Calculations on the Li-Zr-Ir-Sn compound LiZrIrSn (F-43m, No. 216) with DD-PBE0 yield a theoretical minimum direct energy gap of 2.267 eV.
Calculations on Cs2NaAsF6 (Fm-3m) with DD-RSH-CAM yield a theoretical minimum direct energy gap of 8.484 eV.
Calculations on Ga3BP4 (R3m, No. 160) with HSE06 hybrid DFT yield a theoretical minimum direct energy gap of 1.541 eV and a hole conductivity effective mass (directional harmonic mean) of 0.242 m_0.
With HSE06 hybrid DFT, we obtain for Cd2Zn3STe4 (R3m) a theoretical minimum direct energy gap of 1.058 eV and a hole conductivity effective mass (directional harmonic mean) of 0.276 m_0.
Calculations on Au2HgSiS3Te (Cm, No. 8) (+2.25% biaxial strain in the (001) plane) with SCAN+rVV10 (remark: doubtful: the gap is so narrow that the bands may be crossed or inverted) yield a theoretical minimum direct energy gap of 0.248 eV.
With mBJ, we obtain for CdBiO2I (I4mm, No. 107) a theoretical minimum direct energy gap of 2.827 eV. In experiments on CdBiO2I (alloy, I4/mmm), the band gap is 2.52 eV (nanostructure, optical absorption edge).
Calculations on Y2SSe2 (Immm) (+3% biaxial strain in the (100) plane) with MS2 yield a theoretical minimum direct energy gap of 1.887 eV.
With PBE0, we obtain for InGa4Sb5 (R3m) (-1.2% biaxial strain in the (0001) plane) a theoretical minimum direct energy gap of 1.063 eV, a strain energy per atom of 3.320 meV per atom and a mean in-plane normal stress in the tension-positive convention of -1.504 GPa.
Calculations on Al4P3Sb (Amm2) (+2% uniaxial strain along [100], other dimensions held) with HSE06 hybrid DFT yield a theoretical minimum direct energy gap of 1.285 eV.
Calculations on ScInGaN3 (P3m1) (at 6 GPa) with HSE06 hybrid DFT yield a theoretical minimum direct energy gap of 3.110 eV.
Calculations on MgCdHg2Se4 (I-42m) (-0.8% uniaxial strain along [100]) with PBEsol+D3(BJ) (remark: doubtful: the gap is so narrow that the bands may be crossed or inverted) yield a theoretical minimum direct energy gap of 0.134 eV.
With HSE06 hybrid DFT, we obtain for strontium hafnium oxide (SrHfO3) (R-3, No. 148) (+2% biaxial strain in the (0001) plane, other dimensions held) a theoretical minimum direct energy gap of 5.957 eV. In experiments on SrHfO3 (Pnma), the band gap is 6.1 eV (film, spectroscopic ellipsometry).